Computed values

crystal, symmetry, case, method, remark, highest Γ-point phonon frequency [cm⁻¹], experiment
rhombohedral Al5AsSb4, R3m, shear strain of +1.5% between the [0001] and [11-20] directions, HSE06 hybrid DFT, without LO-TO splitting, 363, -
monoclinic Ba2ReH7, Cm, -, r2SCAN meta-GGA, without LO-TO splitting, 2009, -
orthorhombic NaLi2F3, Immm, -, DFT (PBEsol), without LO-TO splitting, 506, -
rock-salt ZnTe, -, -, DFT (PBEsol), without LO-TO splitting, 85, "ZnTe (zinc blende, F-43m): highest zone-centre phonon 177 cm⁻¹ (single crystal, 300 K, off-resonance Raman)"
rhombohedral Sc2In2AlN5, R3m, external pressure of 2 GPa, r2SCAN meta-GGA, without LO-TO splitting, 686, -
TiMo2Ga, P4/mmm, -, PET-OMat-S (machine-learned potential), without LO-TO splitting, 312, -
orthorhombic Ga2PAs, Pmc2_1, -, r2SCAN meta-GGA, without LO-TO splitting, 366, -
Ga5PN3Sb, Imm2, -, DFT (PBEsol), without LO-TO splitting, 539, -
orthorhombic Hg3S2Se, Imm2, cell parameters taken from Cd3S2Se, DFT (PBEsol), without LO-TO splitting, 284, -
cubic perovskite LaFeO3, -, -, rVV10+U, without LO-TO splitting, 586, "LaFeO3 (Pnma): highest zone-centre phonon 641.9 cm⁻¹ (powder, 80 K, Raman)"
tetragonal LaHfCu2, P4/mmm, -, PET-OMat-S (machine-learned potential), without LO-TO splitting, 148, -
monoclinic Ga2S2Te, Cc, -, r2SCAN meta-GGA, without LO-TO splitting, 387, -
orthorhombic CdHg2Zn2S5, Imm2, -, r2SCAN meta-GGA, without LO-TO splitting, 307, -
rhombohedral LiMgBi, R-3m, -, DFT (PBEsol), without LO-TO splitting, 292, -
rhombohedral CsOsF6, R-3, -, HSE06 hybrid DFT, without LO-TO splitting, 692, -
GaAl2N3, P63mc, at 8 GPa, r2SCAN meta-GGA, without LO-TO splitting, 900, -
rhombohedral MgY2HfO6, R-3, cell parameters taken from MgLa2HfO6, HSE06 hybrid DFT, without LO-TO splitting, 661, -
rhombohedral Cs3PS3, R3m, -, r2SCAN+D4, without LO-TO splitting, 448, -
hexagonal TiClI3, P6_3mc, external pressure of 6 GPa, rVV10, without LO-TO splitting, 453, -
tetragonal InAuSb2, P-4m2, -, PET-OMat-S (machine-learned potential), doubtful: it relaxed to a cell whose proportions differ from the given one's by over 8%; without LO-TO splitting, 160, -
rhombohedral Ti2RhN, R-3m, -, DFT (PBEsol), without LO-TO splitting, 607, -
tetragonal ZrTe, I4_1md, -, r2SCAN meta-GGA, without LO-TO splitting, 207, -
rhombohedral KSbTe2, R3m, -, DFT (PBEsol), without LO-TO splitting, 158, -
tetragonal RbKLi2Se2, P4mm, +3% biaxial (110) strain at constant perpendicular cell length, DFT (PBEsol), without LO-TO splitting, 350, -
Be2ZnHgS4, P-42m, -, DFT (PBEsol), without LO-TO splitting, 539, -
tetragonal ZrSnO4, I-4m2, +2.4% biaxial (001) strain at constant perpendicular cell length, r2SCAN meta-GGA, without LO-TO splitting, 636, -
monoclinic TiVGeSi3, C2, -, DFT (PBEsol), without LO-TO splitting, 436, -
rhombohedral Mg2SeTe, R3m, biaxially strained by -3.6% in the (0001) plane, DFT (PBEsol), without LO-TO splitting, 313, -
monoclinic SnGeSi6, Pm, -, vdW-DF2, without LO-TO splitting, 458, -
cubic YPd2Sn, Fm-3m, -, HSE06 hybrid DFT, without LO-TO splitting, 170, -
orthorhombic B4P3N, Imm2, -, GFN1-xTB (tight binding), without LO-TO splitting, 1084, -
orthorhombic Nb8AsP7, Cmm2, biaxially strained by +1.6% in the (010) plane, MACE-MPA-0 (machine-learned potential), without LO-TO splitting, 272, -